DFT results

MgSnSi$_2$O$_6$ (C2/c) by r2SCAN -> formation energy per atom -2.67 eV/atom
cinnabar-type mercury telluride by PBEsol+D3(BJ) -> calculated bandgap 0.23 eV; vs observed: HgTe (F-43m): band gap = 0.0 eV (300 K)
ordered Si$_{0.5}$Ge$_{0.5}$ (P6$_3$/mmc) by PBE -> DOS near E$_F$ (about ±0.2 eV) 0.372 states/eV per atom, ΔE (vs. R$\bar{3}$m phase) 322.9 meV per atom
D022 titanium trialuminide (I4/mmm), uniaxially strained by -2.4% along [110] by EAM (force field) (remark: doubtful: it relaxed to a cell whose proportions differ from the given one's by over 8%) -> lowest zone-center optical phonon frequency (negative if imaginary) 156.5 1/cm
SnMoS$_2$Se$_2$ (P$\bar{6}$m2), P = 6 GPa by PBE+D3(BJ) -> cell volume per atom 18.8 Å3/atom
ZrSrN$_2$ (P4/nmm), P = 20 GPa by PBEsol -> cell length a 3.868 Å, length of lattice vector c 7.807 Å, ρ 5.881 g/cm³, average nearest-neighbor distance ⟨d$_{NN}$⟩ 2.084 Å, average Zr-site bond length (5 nearest neighbors) 2.058 Å
nickel monosilicide (Pmmn) by PBE -> cell volume per atom 11.7 Å3/atom; vs observed: NiSi (Pnma): volume = 12.09 Å³/atom (diffraction)
titanium disilicide (Immm) by PBE+SOC -> calculated bandgap 0.00 eV; vs observed: TiSi2 (face-centred orthorhombic, Fddd): band gap = 0 eV (a metal, no gap)
CsCl-type TlCa (Pm$\bar{3}$m), +1.12% shear deformation between [001] and [110] by PBE -> lowest zone-center optical phonon frequency (negative if imaginary) 120.4 1/cm
Pd$_2$CoFeB$_4$ (Pm) by SevenNet-l3i5 (machine-learned potential) (remark: doubtful: it relaxed to a cell whose proportions differ from the given one's by over 8%; without LO-TO splitting) -> ω$_{max}$(Γ) 813 1/cm
LaYAl2O6 (I-42m) by PBEsol -> directionally averaged hole effective mass (harmonic mean) 1.039 m₀
Ge3Si3N8 (C2), -1.2% biaxial strain in the (010) plane by PBE0@PBE -> calculated bandgap 5.05 eV
LiInO (P4/mmm) by PBE -> formation energy per atom -1.11 eV/atom
ordered Hf$_2$In$_{0.5}$Al$_{0.5}$C (P$\bar{6}$m2) by PET-OMat-S (machine-learned potential) -> cell volume per atom 17.2 Å3/atom
cubic perovskite potassium zinc fluoride, uniaxially strained by -2% along [001] by PBEsol -> lowest zone-center optical phonon frequency (negative if imaginary) 121.3 1/cm, mean electronic dielectric constant ε$_∞$ 2.406, directionally averaged long-wavelength refractive index 1.551, refractive index difference n$_e$ − n$_o$ -0.002; vs observed: unstrained KZnF3 (Pm-3m): electronic permittivity = 2.17 (single crystal, infrared reflectivity at room temperature), refractive index = 1.53 (at 589 nm)
cupric oxide (P4$_2$/mmc) by PBEsol -> Debye temperature derived from elastic moduli 298.8 K; vs observed: CuO (C2/c): Debye temperature = 390 K (calorimetric, low-temperature heat capacity)